Q: What does BLYP give for CaAlSiN3 (Cc)?
A: The V/N is 12.1 Å^3/atom.

In the lab, Pb2O3 (P21/c) shows a volume of 15.28 Å³/atom (diffraction).
Q: What does r²SCAN+D3 give for Pb2O3 (P21/c)?
A: The V/N is 15.4 Å^3/atom.